SrCaAuN (space group Cmcm) by r2SCAN → formation enthalpy -0.88 eV/atom
YPdGa (space group Pnma) by r2SCAN → formation enthalpy -0.94 eV/atom
SrPb3S4 (space group R-3m) by r2SCAN+rVV10 → formation enthalpy -1.12 eV/atom
tetragonal Ba₅In₄Bi₅ (space group P4nc) by r2SCAN+rVV10 → formation enthalpy -0.85 eV/atom
rhombohedral Ni₃S₈ (space group R3̄) by r2SCAN → formation enthalpy -0.30 eV/atom
trigonal Bi₃SbTe₂ (space group P3m1) by r2SCAN+rVV10 → formation enthalpy -0.15 eV/atom
CaPd4Si2 (space group P42/mnm) by r2SCAN → formation enthalpy -0.77 eV/atom
monoclinic Pt₂GeBi₃ (space group P2₁) by r2SCAN → formation enthalpy -0.22 eV/atom
rhombohedral PtAg₆ (space group R3̄m) by r2SCAN → formation enthalpy 0.02 eV/atom
monoclinic HfTi₆Mn₂ (space group C2/m) by r2SCAN → formation enthalpy -0.05 eV/atom
trigonal Rb₂Tl₂V₂O₇ (space group P3̄m1) by r2SCAN+U → formation enthalpy -2.01 eV/atom
orthorhombic Cu₃Sn (space group Pmmn) by BEEF-vdW → formation enthalpy 0.01 eV/atom [experiment: formation enthalpy -32.8 kJ/mol (orthorhombic Cu3Ti type)]
orthorhombic NbSi (space group Immm) by r2SCAN → formation enthalpy -0.53 eV/atom
Ag16Ga15AlSe24S8 (space group P1) by HSE06 → formation enthalpy -0.61 eV/atom
monoclinic Li₃Ni₄SbO₈ (space group C2/m) by r2SCAN+rVV10 → formation enthalpy -1.63 eV/atom
Sr3Ga2O6 (space group C2/m) by r2SCAN → formation enthalpy -2.57 eV/atom
orthorhombic Sr₃Cu₂Ge₃ (space group Cmcm) by r2SCAN → formation enthalpy -0.50 eV/atom
rhombohedral LuHfN₂ (space group R3̄m) by r2SCAN → formation enthalpy -2.03 eV/atom
DyBiSe3 (space group Pnma) by r2SCAN+rVV10 → formation enthalpy -1.26 eV/atom
6H-BaTiO₃ by r2SCAN+rVV10 → formation enthalpy -3.49 eV/atom [experiment: BaTiO3 (P4mm): formation enthalpy -1660 kJ/mol (298 K, Barin's thermochemical tables)]
orthorhombic Sc₁₆WMo₇O₄₈ (space group Fmmm) by r2SCANh → formation enthalpy -3.08 eV/atom
trigonal ordered Hf₀.₅Ti₁.₅C (space group P3̄m1) by r2SCAN → formation enthalpy -0.69 eV/atom
rhombohedral VCo₂Ni (space group R3̄m) by r2SCAN → formation enthalpy -0.11 eV/atom
monoclinic C₂O₂N₂Br₂ (space group P2₁/c) by r2SCAN+rVV10 → formation enthalpy -0.14 eV/atom
tetragonal CuInSnS₄ (space group I4̄) by r2SCAN+rVV10 → formation enthalpy -0.55 eV/atom
tetragonal HfTaSi (space group I4/mmm) by r2SCAN+rVV10 → formation enthalpy -0.71 eV/atom
rhombohedral Sc₄AsS₃ (space group R3̄m) by r2SCAN → formation enthalpy -1.99 eV/atom
Mg7In4 (space group P-6m2) by r2SCAN → formation enthalpy -0.12 eV/atom
monoclinic Ti₈C₄O₃ (space group C2/m) by r2SCAN → formation enthalpy -1.72 eV/atom
monoclinic Ca₆Pt₂N (space group C2/m) by r2SCAN → formation enthalpy -0.76 eV/atom
triclinic La₇CrNb₂₄O₇₂ (space group P1) by r2SCAN → formation enthalpy -3.06 eV/atom
hexagonal ZnS by HSE06 → formation enthalpy -0.97 eV/atom [experiment: ZnS (phase not stated): formation enthalpy -205.98 kJ/mol (298.15 K)]